First-principles data

HfTaNb2N4 in P4/mmm; SCAN; electronic density of states near the Fermi level (within about 0.2 eV) 0.419 states/eV per atom
ordered AlAs0.5Sb0.5 in Pmn2_1; PBEsol; heat of formation -0.25 eV per atom
Zn3S2Se in Cm; r2SCAN; effective mass of electrons 0.18 m_e
ordered CaBr0.5I1.5 in P3m1, on the lattice of Pb2BrI3; PBE+D3(BJ) (remark: without LO-TO splitting); maximum zone-center phonon frequency (no LO-TO splitting) 214 cm⁻¹
PZO in Pm-3m, on the lattice of PbTiO3; B3LYP; theoretical band gap 3.99 eV
Ta2O5 in Pbam; SevenNet-l3i5 (machine-learned potential); E − E(C2/m) -37.17 meV/atom
IrMn3F12 in Im-3m; PBE+U; a 8.000 Å
La2Mn2O3Se2 in I4/mmm, -3% uniaxial strain along [100]; HSE03; theoretical minimum direct band gap 2.581 eV; largest local spin magnetic moment μ_spin 4.022 μB [measured: unstrained La2Mn2O3Se2 (tetragonal layered, I4/mmm): ordered moment 4.5 μB (for Mn, neutron powder diffraction)]